Computed values

MnP-type FeAs [Pnma] | r²SCAN+rVV10 | density of states N(E) averaged over approximately E_F ± 0.4 eV: 0.253 states/eV per atom | maximum spin magnetic moment on a single atom: 1.933 μB; vs experiment: ordered moment 0.5 μB (orthorhombic MnP-type, powder, for Fe, 12 K, neutron diffraction)
HfZr2N3 [P-3m1] | DFT (PBE) | density of states N(E) averaged over approximately E_F ± 0.4 eV: 0.261 states/eV per atom
WNb2VO8 [Pm] | DFT-LDA | density of states N(E) averaged over approximately E_F ± 0.4 eV: 0.487 states/eV per atom | spin polarization ratio near the Fermi energy: 18.49 % | maximum spin magnetic moment on a single atom: 1.398 μB
Ti2NbAl9 [C2/m] | r2SCAN meta-GGA | density of states N(E) averaged over approximately E_F ± 0.4 eV: 0.333 states/eV per atom
HfZrN2 [Amm2] | LAK | density of states N(E) averaged over approximately E_F ± 0.4 eV: 0.230 states/eV per atom
B2 MnZn | DFT (PBEsol) | density of states N(E) averaged over approximately E_F ± 0.4 eV: 0.647 states/eV per atom | maximum spin magnetic moment on a single atom: 3.071 μB; vs experiment: Mn0.50Zn0.50 (alloy, β1, CsCl type, Pm-3m): ordered moment 3.4 μB (for Mn, canted, total Mn moment, neutron diffraction)
TaNb5N6 [Cm], +3% equibiaxial strain in (001) | DFT-LDA | density of states N(E) averaged over approximately E_F ± 0.4 eV: 0.223 states/eV per atom
CoNi3Si8 [P4/mmm] | DFT-LDA | density of states N(E) averaged over approximately E_F ± 0.4 eV: 0.186 states/eV per atom
AuBi [P4/mmm] | PBE+D3(BJ) | density of states N(E) averaged over approximately E_F ± 0.4 eV: 0.425 states/eV per atom | Γ-point frequency of the computational cell's topmost phonon branch: 94.91 cm⁻¹
Hf4AuAgAl6 [C2/m], -1% equibiaxial strain in (001) | DFT (PBEsol) (remark: doubtful: the average over energy may be far from the value at the Fermi level itself, and can even change the other way) | density of states N(E) averaged over approximately E_F ± 0.4 eV: 0.652 states/eV per atom
TiSn3S4Te4 [C2/m], shear strain of +1.8% between the [100] and [010] directions | DFT (PBEsol) | density of states N(E) averaged over approximately E_F ± 0.4 eV: 0.398 states/eV per atom | E(ε) − E(0): 0.590 meV per atom | τ_shear: 0.388 GPa
VAlO3 [R3c], no spin | DFT (PBEsol) | density of states N(E) averaged over approximately E_F ± 0.4 eV: 0.973 states/eV per atom
Fe3Co3PtNi5 [Pm], +1.2% uniaxial strain along [001] | DFT (PBEsol) | density of states N(E) averaged over approximately E_F ± 0.4 eV: 0.834 states/eV per atom | spin polarization ratio near the Fermi energy: -44.85 % | maximum spin magnetic moment on a single atom: 2.765 μB | E(ε) − E(0): 1.001 meV per atom | uniaxial stress σ (positive in tension): 2.548 GPa
Ca3ZnCu2O6 [P2/m] | DFT (PBE) | density of states N(E) averaged over approximately E_F ± 0.4 eV: 0.147 states/eV per atom
WTi2VO8 [C2/m] | PW91 | density of states N(E) averaged over approximately E_F ± 0.4 eV: 0.500 states/eV per atom | spin polarization ratio near the Fermi energy: 44.88 % | maximum spin magnetic moment on a single atom: 1.748 μB
W5Mo2N7 [P-6m2], uniaxial strain ε = +1% along [0001] | MS2 | density of states N(E) averaged over approximately E_F ± 0.4 eV: 0.530 states/eV per atom
HfZrTi2Ge4Si4 [C222], uniaxially strained by +1.5% along [010], zero transverse strain | optB88-vdW | density of states N(E) averaged over approximately E_F ± 0.4 eV: 0.380 states/eV per atom
WMo3S4Te4 [Pm], +1.5% equibiaxial strain in (001) | r²SCAN+D3(BJ) | density of states N(E) averaged over approximately E_F ± 0.4 eV: 0.313 states/eV per atom | E(ε) − E(0): 5.813 meV per atom | average of the two in-plane principal stresses (tension taken as positive): 2.757 GPa
V2CrTa3C6 [C2/m] | DFT (PBEsol) | density of states N(E) averaged over approximately E_F ± 0.4 eV: 0.469 states/eV per atom | spin polarization ratio near the Fermi energy: 12.00 % | maximum spin magnetic moment on a single atom: 1.388 μB
CdMn3Te4 [P-3m1], without spin polarization | DFT (PBEsol) | density of states N(E) averaged over approximately E_F ± 0.4 eV: 1.025 states/eV per atom
ScB7P8 [Imm2] | DFT-LDA | density of states N(E) averaged over approximately E_F ± 0.4 eV: 0.227 states/eV per atom
VRu2TaO8 [Cmm2] | LAK | density of states N(E) averaged over approximately E_F ± 0.4 eV: 0.394 states/eV per atom
Fe6Co6PtNi [P4mm], at p = 8 GPa | r2SCAN meta-GGA | density of states N(E) averaged over approximately E_F ± 0.4 eV: 0.549 states/eV per atom | spin polarization ratio near the Fermi energy: -52.73 % | maximum spin magnetic moment on a single atom: 3.063 μB
PbRu3O8 [Cmmm], -1.5% equibiaxial strain in (001), other strain components zero | DFT (PBE) | density of states N(E) averaged over approximately E_F ± 0.4 eV: 0.590 states/eV per atom | E(ε) − E(0): 6.863 meV per atom | average of the two in-plane principal stresses (tension taken as positive): -6.251 GPa